First-principles data

Compound, Symmetry, Case, Method, Remark, Theoretical E_gap [eV], experiment
Ca2Nb2SnGe, Cmcm, +1% uniaxial strain along [010], LDA, -, 0.00, -
MoSe2 (molybdenum diselenide), P-6m2, at 1 GPa, rev-vdW-DF2, -, 1.08, "MoSe2 (P-6m2): optical gap = 1.54 eV (film, 1 layer, room-temperature photoluminescence)"
C6H11NO2, P-1, "+1.5% uniaxial strain along [010], other dimensions held", r2SCANh, doubtful: a label or description may not fit the structure that was computed, 6.26, -
TiSiC2, P63mc, -, GW (G0W0@PBE), -, 1.65, -
WN2 (tungsten dinitride), R-3m, -, WC, -, 0.00, -
NiAg2Cu2Al5, Cm, -, HSE06, -, 0.00, -
V2Se5, Pmmn, -, HISS, -, 1.28, -
Hf2Ni2Zn3, C2/m, -, PBEsol, -, 0.00, -
Fe3Au5, P2/m, on the lattice of Fe3Ir5, PBEsol, doubtful, 0.00, -
Mg5Zr3, I4/mmm, -3% biaxial strain in the (001) plane, MS-PBEl, -, 0.00, -
CoPdZnO4, Imma, -, HSE06, -, 0.00, -
Hg3Zn3Se5Te, P3m1, -, HSE06, -, 0.63, -
MoMnFeGa, F-43m, -, vdW-DF-C09, -, 0.00, -
ZrPt3Se6Te2, P3m1, -, HSE12, -, 0.00, -
Al4Ni3Ag, P-4m2, -, optB88-vdW, -, 0.00, -
SrTa2O6 (strontium metatantalate), P4/mmm, +2% biaxial strain in the (001) plane, HSE06, -, 3.49, "unstrained SrTa2O6 (Pnma): band gap = 4.4 eV (powder, diffuse-reflection absorption spectroscopy)"
Sc4NiPd2Zn, R-3m, -, HISS+SOC, -, 0.00, -
SrPdPt2O6, Cmmm, -, HSE06, -, 1.58, -
YScTl2Se4, P2/m, -, r2SCAN, -, 1.09, -
Ta8Zn, I4/mmm, -, r2SCAN, -, 0.00, -
ordered BeBr1.5I0.5, Cm, -, revM11, -, 10.20, -
Cs2RbRhO6, Fm-3m, -, r2SCAN-L, -, 0.00, -
orthoenstatite-type magnesium metagermanate, -, "-2.25% biaxial strain in the (001) plane, other dimensions held", HSE06, -, 5.23, "unstrained MgGeO3 (Pbca): optical gap = 5.68 eV (polycrystal, 295 K, diffuse reflectance)"
In2AlGaS4, C2, -, HSE06, -, 0.87, -